Computed values

With PBEsol+D3(BJ), we obtain for the (010) facet of Ag2GeS2Te in Imm2, no. 44 (t_film = 5.9 Å) (remark: doubtful: it includes the strain energy of another functional's geometry) a surface energy of 0.6 J/m².
Calculations on Ir3MoTa2 in Pmc21, no. 26 with DFT-r2SCAN yield a mean distance from Ta to its 12 nearest neighbours of 2.810 Å.
Calculations on the Si_Ga defect in GaO4V in Pnc2, no. 30 (x_Si = 25%) with DFT-PBEsol yield a net spin moment of the cell of 1 μB and a largest spin moment on one atom of 0.346 μB.
With DFT-HSE06, we obtain for the (110) surface of TaCoCuAl in P4mm (8.0 Å film) a work function of 4.4 eV.
With DFT-HSE06, we obtain for the (100) facet of Cu5Pd2Rh in I4/mmm, no. 139 (t_film = 9.5 Å) (remark: doubtful: it includes the strain energy of another functional's geometry) a surface energy of 1.5 J/m².
With DFT-r2SCAN, we obtain for a thin film exposing the (001) face of MoNi2 (about 11 Å thick, with cobalt in place of the outermost nickel) a net magnetic moment of 0.7 μB per atom.
With vdW-DF3-opt2, we obtain for the Pd_Al defect (site 1 of 2) in D022 Al3V (1 in every 27 substituted) a density of states within about 0.4 eV of the Fermi level of 0.462 states/eV per atom.
With DFT-r2SCAN, we obtain for the Cl_S defect (next to 1 Hg and 3 Zn) in HgSSeZn in Cm, no. 8 (1 in every 9 substituted) (remark: doubtful) a substitution energy of 0.5 eV.
With optB88-vdW, we obtain for the (110) facet of Ge2Sn in Imma, no. 74 (11.9 Å layer with hydrogen surface passivation) an electron affinity of 4.0 eV.
With PET-OMat-S (machine-learned potential), we obtain for the (100) facet of CoFeHfSi2 in I-4m2, no. 119 (t_film = 7.5 Å) a surface energy of 2.5 J/m².
With DFT-PBEsol, we obtain for CoFeNi3Pt2 in P2/m, no. 10 a mean distance from Co to its 12 nearest neighbours of 2.581 Å and a mean distance from Fe to its 12 nearest neighbours of 2.581 Å.
With HISS, we obtain for Br4Cs2I2Sn in I4/mmm, no. 139 a computed smallest direct gap of 2.298 eV. Experiment gives Br4Cs2I2Sn (alloy, Fm-3m) a band gap of 1.63 eV (film, from diffuse reflectance spectra).